{"compound": "Ag₃₂RhSn₇Se₃₂", "space_group": "Cm, no. 8", "method": "r2SCAN+rVV10", "cell volume per atom [Å^3/atom]": 24.0}
{"compound": "2H-copper scandium oxide", "experiment": "volume = 12.79 Å³/atom (250 K, diffraction)", "method": "r2SCAN meta-GGA", "cell volume per atom [Å^3/atom]": 12.7}